wurtzite indium(III) nitride, (0001) in-plane biaxial strain of +1.5% | PBE+D3(BJ) (remark: without LO-TO splitting) | highest optical phonon frequency at Γ: 528 cm-1 [experiment: InN (F-43m): highest zone-centre phonon 457 cm⁻¹ (film, Raman scattering)]
rhombohedral RbLaS2 (R-3m) | PBEsol (remark: without LO-TO splitting) | highest optical phonon frequency at Γ: 239 cm-1
monoclinic HfZrAs2P2 (Pm) | PET-MAD-S 1.6 (machine-learned potential) (remark: without LO-TO splitting) | highest optical phonon frequency at Γ: 374 cm-1
cubic cesium iodide (CsI) (Fm-3m) | PBE+D3(BJ) (remark: without LO-TO splitting) | highest optical phonon frequency at Γ: 63 cm-1 [experiment: CsI (Pm-3m): highest zone-centre phonon 63.7 cm⁻¹ (give or take 1.7)]
cuprite (copper(I) oxide) | PBE (remark: without LO-TO splitting) | highest optical phonon frequency at Γ: 611 cm-1 [experiment: highest zone-centre phonon 605 cm⁻¹ (cuprite, single crystal, infrared reflectance with Kramers-Kronig transformation)]
tetragonal K4NaCl5 (I4/m), 2 GPa | PBE (remark: without LO-TO splitting) | highest optical phonon frequency at Γ: 190 cm-1
wurtzite gallium(III) arsenide (P6_3mc) | LDA (remark: without LO-TO splitting) | highest optical phonon frequency at Γ: 274 cm-1 [experiment: GaAs (P63mc): highest zone-centre phonon 267 cm⁻¹ (nanostructure, Raman scattering at room temperature)]
alpha-germanium monotelluride (R3m), 3 GPa | SevenNet-l3i5 (machine-learned potential) (remark: without LO-TO splitting) | highest optical phonon frequency at Γ: 87 cm-1 [experiment: GeTe (rhombohedral, R3m) at ambient pressure: highest zone-centre phonon 140 cm⁻¹ (A1 mode, Raman)]
CoNiAl2 (R3m) | EAM (force field) (remark: doubtful: it relaxed to a cell whose proportions differ from the given one's by over 8%; without LO-TO splitting) | highest optical phonon frequency at Γ: 313 cm-1
tetragonal Cu2HgCl4 (I-42m) | PBEsol (remark: without LO-TO splitting) | highest optical phonon frequency at Γ: 249 cm-1
tetragonal PrMnO2S (P4/mmm) | PET-OMat-S (machine-learned potential) (remark: without LO-TO splitting) | highest optical phonon frequency at Γ: 491 cm-1
rhombohedral Si2GeSn (R3m), [1-100] axis strained uniaxially by +2.4% | LDA (remark: without LO-TO splitting) | highest optical phonon frequency at Γ: 385 cm-1
rhombohedral Nb4VN5 (R-3m) | PET-OMat-S (machine-learned potential) (remark: without LO-TO splitting) | highest optical phonon frequency at Γ: 522 cm-1
fluorite-type Al2Cu | PET-OMat-S (machine-learned potential) (remark: without LO-TO splitting) | highest optical phonon frequency at Γ: 272 cm-1
hexagonal SnSiC2 (P-6m2) | rev-vdW-DF2 (remark: without LO-TO splitting) | highest optical phonon frequency at Γ: 885 cm-1
tetragonal Cu2CdZnO4 (P4/mmm) | SevenNet-l3i5 (machine-learned potential) (remark: without LO-TO splitting) | highest optical phonon frequency at Γ: 562 cm-1
tetragonal MgIn (P4/mmm), +2% (110) biaxial strain, out-of-plane dimension fixed | PBE (remark: without LO-TO splitting) | highest optical phonon frequency at Γ: 174 cm-1
tetragonal Ba4Zr3SnO12 (P4/mmm) | PBEsol (remark: without LO-TO splitting) | highest optical phonon frequency at Γ: 719 cm-1
orthorhombic Na2Mg2CS (Pmm2) | PET-OMAD-S (machine-learned potential) (remark: without LO-TO splitting) | highest optical phonon frequency at Γ: 620 cm-1
cubic Pb3WS6 (Fm-3m) | PET-MAD-S 1.6 (machine-learned potential) (remark: without LO-TO splitting) | highest optical phonon frequency at Γ: 454 cm-1
rhombohedral Hf5Al2C3 (R-3m) | PET-OMat-S (machine-learned potential) (remark: without LO-TO splitting) | highest optical phonon frequency at Γ: 613 cm-1
monoclinic Sc3InAlN5 (Cm) | r2SCAN (remark: without LO-TO splitting) | highest optical phonon frequency at Γ: 661 cm-1
rhombohedral KLaNBr (R3m) | PET-OMat-S+D3(BJ) (machine-learned potential) (remark: without LO-TO splitting) | highest optical phonon frequency at Γ: 376 cm-1
tetragonal Pt2AlCu9 (P4/mmm) | MACE-MPA-0 (machine-learned potential) (remark: without LO-TO splitting) | highest optical phonon frequency at Γ: 278 cm-1